Computed values

LDA gives the nickel zinc telluride NiZnTe₂ (space group R3m) a formation energy of 0.1 eV per atom.
PBEsol predicts that ordered PbTi₀.₅Zr₀.₅O₃ (space group P4/mmm) has a hole mass (harmonic mean over directions) of 0.439 m_e.
r²SCAN gives a two-dimensional structure of chromium oxybromide (both in-plane lattice constants changed by +1.5%) a largest spin moment on one atom of 2.906 μB.
PET-OMat-S (machine-learned potential) gives orthorhombic perovskite yttrium cobaltite a volume of 10 Å³ per atom.
PET-MAD-S 1.6 (machine-learned potential) gives Ta2WCN2 (space group Pm) (+2.4% biaxial strain in the (010) plane) a volume of 12 Å³ per atom.
PET-OMat-S (machine-learned potential) gives intermetallic FeRuCo₂Ni₂ (space group Pm) (uniaxial [010] strain of -1%) a volume of 11 Å³ per atom.
As measured, unstrained In2Ge2O7 (C2/m) has a volume of 12.73 Å³/atom (300 K, diffraction). PBEsol predicts that thortveitite-type In2Ge2O7 (space group C2/m) (+3% biaxial strain in the (001) plane) has a volume of 13 Å³ per atom.
WC gives Nb₂CSb (space group P6₃/mmc) (same cell size and shape as Nb₂CAs) a density of states within about 0.2 eV of the Fermi level of 0.367 states/eV per atom.
PW91 gives intermetallic Hf₂Zr₃Al (space group R32) a density of states within about 0.2 eV of the Fermi level of 0.889 states/eV per atom.
RPBE predicts that the zinc iron sulfide ZnFe₂S₄ (space group Fd3̄m) has a largest spin moment on one atom of 1.003 μB.
r²SCAN gives ordered Pd₂Ge₀.₅Si₀.₅ (space group Pmmn) a density of states within about 0.4 eV of the Fermi level of 0.433 states/eV per atom.
HSEsol gives the lead cobalt zinc sulfide Pb₂CoZnS₄ (space group P4/mmm) (3 GPa) a net magnetic moment of 0.1 μB per atom.
PBE predicts that ordered PdGe₀.₅Si₀.₅ (space group P2₁/m) has a formation energy of -0.5 eV per atom.
PBEsol predicts that GaMgInO4 (space group R3m) (at 7.5 GPa) has a volume of 11 Å³ per atom.
rigid-ion Morse (force field) predicts that ordered Mg₀.₅Zn₀.₅O (space group R3̄m) (under biaxial strain of +2.25% in the (0001) plane, other dimensions fixed) has an energy relative to the unstrained cell of 11.89 meV/atom and a mean in-plane stress, positive in tension of 8.629 GPa.
r²SCAN gives a two-dimensional structure of Bi₂InSbSe₆ a mean distance to the nearest neighbour of 2.799 Å, a height between the outermost atoms of 6.863 Å, a lattice constant a of 4.069 Å, a lattice constant b of 7.080 Å and a mean distance from the Se site to its first shell of neighbours of 2.914 Å.
In experiments on AgGaTe2 (I-42d), the volume is 29.51 Å³/atom (diffraction). r²SCAN gives AgGaTe2 (space group I-42d) a volume of 31 Å³ per atom.
PBE+D3(BJ) gives ordered W₀.₅Mo₀.₅SSe (space group P3m1) (1 GPa) a lattice constant a of 3.203 Å, a lattice constant c of 24.57 Å, a density of 7.636 g/cm³, a mean distance to the nearest neighbour of 2.454 Å, a shortest distance from W to its first shell of neighbours of 2.408 Å and a longest distance from W to its first shell of neighbours of 2.528 Å.
PBEsol gives InAl₂BN₄ (space group Pm) a theoretical band gap of 2.2 eV.
PBE gives the barium silver zirconium telluride BaAg₂ZrTe₄ (space group Cmm2) (2 GPa) (remark: without LO-TO splitting) a highest zone-center phonon frequency of 241 cm⁻¹.
PBEsol predicts that LiLa4AuO8 (space group Cmmm) has a theoretical smallest direct gap of 1.760 eV.
PBE predicts that ZrGeO4 (space group P-4m2) has a mean electron effective mass of 0.26 electron masses.
LAK gives the bismuth aluminum oxide BiAlO₃ (space group Pmm2) (3 GPa) (remark: doubtful) a density of states within about 0.2 eV of the Fermi level of 0.097 states/eV per atom.
PBE gives PdNiGeSi (space group Pmn21) (+0.75% shear strain between [100] and [010]) a density of states within about 0.2 eV of the Fermi level of 0.279 states/eV per atom, an energy relative to the unstrained cell of 0.207 meV/atom and a shear stress of 0.621 GPa.
B3LYP gives the yttrium gallium oxide YGaO₃ (space group R32) a theoretical smallest direct gap of 5.178 eV.
GFN1-xTB (tight binding) predicts that PbSi5Ge6 (space group C2) has a bulk modulus of 70 GPa.
PBE gives intermetallic PbBi (space group C2/m) (uniaxial [100] strain of +0.5%) a volume of 35 Å³ per atom.
CHGNet 0.3.0 (machine-learned potential) predicts that SrCoCO2 (space group P4/mmm) has an elastic constant C44 of 23.97 GPa, a Poisson's ratio (Hill average) of 0.333, a longitudinal speed of sound in a polycrystal of 6.294 km/s, a transverse speed of sound in a polycrystal of 3.147 km/s and an elastic Debye temperature of 466.9 K.
PET-OMat-S (machine-learned potential) predicts that intermetallic CoPd (space group R3̄m) (uniaxial [0001] strain of +2%) has an energy relative to the unstrained cell of 4.292 meV/atom and a uniaxial stress, positive in tension of 5.069 GPa.
r2SCAN+SOC predicts that PtCdSeTe (space group P4/mmm) has a volume of 22 Å³ per atom.
PBEsol gives BaSnO₂S (space group P4/mmm) a volume of 18 Å³ per atom.
r²SCAN gives ZrHfCN (space group Cm) a formation energy of -1.6 eV per atom.